Simulation summary

DFT (LDA) run on Ir3Zn [Imm2], (100) surface, 8.2 Å film finished: work function = 4.81 eV
DFT-PBEsol run on Mg-Ti-Au compound MgTiAu4 [#65], (010) slab, 4.3 Å thick layer finished: work function = 4.98 eV
r2SCAN+rVV10 run on Sc4RuCo [I422], (100) surface, 9.4 Å film finished: work function = 2.65 eV
DFT-HSE06 run on Mg4YPt2 [P42/mnm], (001) surface, 11.1 Å film finished: work function = 3.82 eV
DFT-r2SCAN run on Ta3NbP4 [Imm2], (100) surface, 8.2 Å film finished: work function = 4.18 eV
mTASK run on Ca-In-Ga compound CaIn2Ga2 [#139], (100) slab, 4.6 Å thick layer finished: work function = 3.75 eV
r2SCAN+SOC run on niobium silicide Nb2Si [#140], (101) slab, 5.9 Å thick layer finished: work function = 3.80 eV
optB86b-vdW run on YZr2N3 [I4/mmm], (001) surface, 20.9 Å film finished: work function = 2.51 eV
r2SCAN+rVV10 run on Ir-Rh-Co-Al compound IrRh2CoAl4 [#166], (10-10) slab, 4.8 Å thick layer finished: work function = 4.69 eV
DFT-PBEsol run on La4AuAg2Ga [R-3m], (10-10) surface, 4.6 Å film finished: work function = 2.87 eV
DFT-PBEsol run on iron silicide Fe5Si [#65], (010) slab, 17.7 Å thick layer finished: work function = 5.19 eV
rev-vdW-DF2 run on Nb-Au compound NbAu2 [#191], (11-20) slab, 4.6 Å thick layer finished: work function = 5.33 eV
MS-B86bl run on BaGa2Al4, (110) film, about 9 Å thick (on the ordered crystal's own axes), with In for the outermost Ga finished: work function = 3.77 eV
DFT-PBEsol run on Ga6Te5Se, Hg substituting for Ga (site 2 of 6) in a sheet, 1 in 18 (remark: doubtful) finished: work function = 5.04 eV
DFT (LDA) run on CaPtSiGe2 [I4mm], (100) surface, 13.1 Å film finished: work function = 4.17 eV
r2SCAN+rVV10 run on (100) CaNiCN surface [#129], 5.1 Å thick layer finished: work function = 3.11 eV
r2SCAN+SOC run on Lu-Zn-Sn compound LuZnSn2 [#129], (100) slab, 8.5 Å thick layer finished: work function = 4.02 eV
DFT-PBEsol run on ordered W0.4Mo0.6S0.4Se1.6, Bi_Mo defect (site 3 of 3) in a sheet, 1 in every 6 substituted finished: work function = 4.93 eV
DFT-PBEsol run on U2SbN2 [I4/mmm], (100) surface, 3.8 Å film finished: work function = 4.13 eV
r2SCAN+rVV10 run on Sc-Pd compound Sc3Pd2 [#127], (100) slab, 10.9 Å thick layer finished: work function = 3.73 eV
SOGGA run on (110) ordered PdIn0.75Al0.25 surface [#123], 11.1 Å thick layer finished: work function = 4.56 eV
DFT-PBEsol run on L12 Pt3In [Pm-3m], (111) surface, 6.9 Å film finished: work function = 5.08 eV
DFT (LDA) run on Sr-Ni compound Sr2Ni3 [#64], (110) slab, 6.7 Å thick layer finished: work function = 2.18 eV
HISS run on V [Im-3m], (11-20) surface, 10.7 Å film finished: work function = 5.02 eV [observed: V (Im-3m): work function = 4.3 eV]